Calculated properties

| Formula | Symmetry | Case | experiment | Theory | Volume per atom [Å³/atom] |
|---|---|---|---|---|---|
| TiMoRu2 | P4/mmm, no. 123 | under biaxial strain of +0.8% in the (100) plane | - | PET-MAD-S 1.6 (machine-learned potential) | 14.7 |
| LiBiS | P21/m, no. 11 | - | - | vdW-DF2 | 27.5 |
| BePb3S4 | R-3m, no. 166 | - | - | DFT-PBEsol | 21.9 |
| C18H16Cl2N4O2Te2 | P-1 | - | - | r2SCAN+rVV10 | 11.7 |
| W2TiS2Se4 | P3m1 | -1.2% uniaxial strain along [11-20] | - | r2SCAN+D3(BJ) | 20.4 |
| BaSrY2O5 | P-1, no. 2 | under biaxial strain of +0.75% in the (001) plane | - | DFT (r2SCAN) | 16.8 |
| copper(II) hexafluorozirconate (CuZrF6) | P-1, no. 2 | - | - | SevenNet-l3i5 (machine-learned potential) | 16.2 |
| Mg2PbZnS4 | Pm, no. 6 | - | - | DFT-PBEsol | 23.2 |
| PtCu3Al6 | P3m1, no. 156 | under biaxial strain of +1.2% in the (0001) plane | - | PET-OMat-S (machine-learned potential) | 15.6 |
| Sr4Sb2Se | I4/mmm, no. 139 | - | - | hybrid DFT (HSE06) | 39.0 |
| W5Te8 | C2/m | -1.5% uniaxial strain along [001] | - | DFT-PBEsol | 23.0 |
| dicobalt nitride (Co2N) | Pbcn, no. 60 | - | Co2N (Pnnm): volume = 9.52 Å³/atom (diffraction) | hybrid DFT (HSE06) | 8.7 |
| Y6Ag4AlGa | C2/m, no. 12 | - | - | PET-MAD-S 1.6 (machine-learned potential) | 23.7 |
| TiPtNiCd | I-4m2 | - | - | BEEF-vdW | 15.6 |
| Mg2AgAl | P63/mmc, no. 194 | - | - | AM05 | 19.1 |
| Hg2ZnS2Se | I4mm | - | - | DFT (r2SCAN) | 20.8 |